Calculated properties

Task: estimate the r2SCAN+SOC result for Ga<sub>4</sub>PN<sub>2</sub>Sb in P-4m2.
Answer: energy of formation -0.10 eV/atom

Q: What does DFT-LDA give for KNa<sub>2</sub>BP<sub>2</sub> in I4/mmm?
A: The calculated smallest direct gap is 1.629 eV.

Task: estimate the sX-LDA result for alpha-GeSe in Pnma ([010] axis strained uniaxially by -0.5%).
Answer: calculated smallest direct gap 1.094 eV
In the lab, unstrained GeSe (orthorhombic layered, Pnma) shows a smallest direct gap of 1.21 eV (300 K, photoreflectance).

Q: What does DFT (PBEsol) give for CaYC4 in Cmmm?
A: The volume is 14.1 Å³/atom.